{"formula": "chalcopyrite CuInS2", "sg": "I-42d", "xc": "PET-OMAD-S+D3(BJ) (machine-learned potential)", "remark": "without LO-TO splitting", "highest zone-center phonon [cm⁻¹]": 332, "observed": "highest zone-centre phonon 328 cm⁻¹ (infrared spectroscopy)"}
{"formula": "γ′-trinickel aluminide", "sg": "Pm-3m", "case": "uniaxial strain ∥ [001]: +1%", "xc": "EAM (force field)", "lowest optical phonon at the zone centre (negative if imaginary) [cm⁻¹]": 213.5}
{"formula": "Cd4HgS2Se3", "sg": "R3m", "xc": "AM05", "formation energy [eV per atom]": -0.53}
{"formula": "Sr5CaAs4P2", "sg": "Amm2", "xc": "r²SCAN", "formation energy [eV per atom]": -1.28}